Computed values

formula  space group  case  method  remark  result  observed
Fe2CoNi5  Pbam  neutral Ni vacancy (site 3 of 3), 32-atom cell, from the pure elements  DFT-r2SCAN  -  formation energy 2.0 eV  -
ZrMg  -  (001)-cut slab, t_film ≈ 10 Å, surface ∥ parent {100}_cubic, outermost Mg → Cd  EV93  -  computed band gap 0.0 eV  -
Sb4S3Se3  Pmc2_1, #26  2D form, 1 monolayer  r²SCAN+D3(BJ)  doubtful  electron affinity 4.3 eV  -
cesium hexafluoroiridate(IV)  Fm-3m, #225  neutral Cs vacancy, 36-site supercell  DFT-r2SCAN  doubtful  density of states within about 0.4 eV of the Fermi level 0.404 states/eV per atom; spin polarisation near the Fermi level -71.27 %  -
pyrite-type magnesium ditelluride  -  (110) surface plane, thickness t = 12.4 Å  DFT-PBEsol  -  ionization energy 4.7 eV  -
NiSb7Te6  C2/m, #12  short dopant–dopant distance  SOGGA  doubtful  interaction energy of the pair (negative for attraction) -0.060 eV  -
Ba4GeTeI2  P2/m, #10  neutral Ba vacancy (next to 2 Ge, 3 I and 1 Te), 32-atom supercell, referenced to the pure elements  PET-OMat-S (machine-learned potential)  -  formation energy 2.5 eV  -
InSbO3  R-3, #148  2D form, 1 monolayer  HSE06+D3(BJ)  -  ionization energy 6.2 eV  -
NbTiSi4  C2/m, #12  (001) surface plane, thickness t = 21.5 Å  DFT (LDA)  doubtful: it includes the strain energy of another functional's geometry  surface energy 1.9 J/m²  -
In3Se4  R-3m, #166  In-site Ir (6-fold site), site fraction 1/12  optB86b-vdW  -  density of states within about 0.4 eV of the Fermi level 0.228 states/eV per atom  -
PdPtFe2  P4/mmm, #123  (110) surface plane, thickness t = 9.5 Å  DFT-PBEsol  -  density of states within about 0.2 eV of the Fermi level 0.828 states/eV per atom; spin polarisation near the Fermi level -60.36 %; largest spin moment on one atom 3.155 μB  -
GaCrV2O6  R3, #146  neutral vanadium vacancy (site 2 of 2), 40-atom supercell, referenced to the pure elements  DFT-PBEsol  -  formation energy 2.5 eV  -
TlScK2Br6  R3, #146  neutral K vacancy (site 2 of 2), 30-site supercell  DFT-PBEsol  -  net spin moment of the cell 1 μB; largest spin moment on one atom 0.203 μB  -
K4Ta3BiO12  Im-3m  neutral Ta vacancy, 40-atom cell  HISS  doubtful: the run may have ended in a false, metastable or unconverged electronic or spin state  computed widest gap near the Fermi level 1.343 eV; computed gap between filled and empty levels 0.000 eV; largest spin moment on one atom 0.787 μB  -
GaAlLi2Te4  Pc, #7  -  DFT-HSE06  -  computed band gap 2.6 eV  -
Tc2P3  C2/m  (100) surface, 10.2 Å film  r²SCAN+SOC  -  work function 5.2 eV  -
Fe3Ir  Pmmn  -  optB88-vdW  -  computed band gap 0.0 eV  -
In3AsS2  Immm, #71  -  DFT-PBEsol  -  bulk modulus 69 GPa  -
Zr3Ta5C8  C2/m  neutral Ta vacancy (site 1 of 3), 48-atom cell  optPBE-vdW  -  density of states within about 0.4 eV of the Fermi level 0.268 states/eV per atom  -
PdPtHfSc  F-43m, #216  neutral Sc vacancy, 32-site supercell  r²SCAN-L  -  density of states within about 0.4 eV of the Fermi level 0.709 states/eV per atom  -
VTiO4  C2/m, #12  (001) surface plane, thickness t = 18.5 Å  DFT-PBEsol  -  surface energy 0.7 J/m²  -
thallium chloride  Fm-3m, #225  (001) surface plane, thickness t = 9.5 Å  DFT-HSE06  -  electron affinity 2.4 eV  -
PdPt3V2  Cmmm, #65  -  DFT-r2SCAN  doubtful: it includes the strain energy of another functional's geometry  formation energy -0.5 eV per atom  -
CoMn3V2Si2  R3m, #160  (11-20) surface plane, thickness t = 9.9 Å  r²SCAN+rVV10  doubtful  magnetic moment 0.4 μB per atom  -
SnNi4SiO8  F-43m, #216  -  MACE-MPA-0 (machine-learned potential)  -  transverse speed of sound in a polycrystal 3.542 km/s; elastic Debye temperature 537.4 K  -
In5NiMg  P4/mmm, #123  neutral In vacancy (11-fold site), 28-site supercell  DFT-HSE06  -  density of states within about 0.4 eV of the Fermi level 0.369 states/eV per atom  -
ZnSr2TeO6  C2/m, #12  Zn-site In, site fraction 1/4  LMBJ  -  computed widest gap near the Fermi level 3.104 eV; computed gap between filled and empty levels 0.000 eV  undoped ZnSr2TeO6 (C2/m): band gap = 4.14 eV (powder, 298 K, diffuse reflectance)
LaH2Cl  -  2D form  DFT-PBEsol  -  electron affinity 3.9 eV  -
PdHfSb  Pnma, #62  (010) surface plane, thickness t = 8.7 Å  DFT-HSE06  -  work function 4.2 eV  -
Ge4Se7O  P1, #1  -  MACE-MPA-0 (machine-learned potential)  -  transverse speed of sound in a polycrystal 1.611 km/s; elastic Debye temperature 176.2 K  -
RuKO3  P2_1/c, #14  -  MACE-MPA-0 (machine-learned potential)  without LO-TO splitting  highest zone-center phonon 772 cm⁻¹  -
BiIn2Se  C2/m, #12  -  DFT-HSE06  -  density of states within about 0.4 eV of the Fermi level 0.308 states/eV per atom  -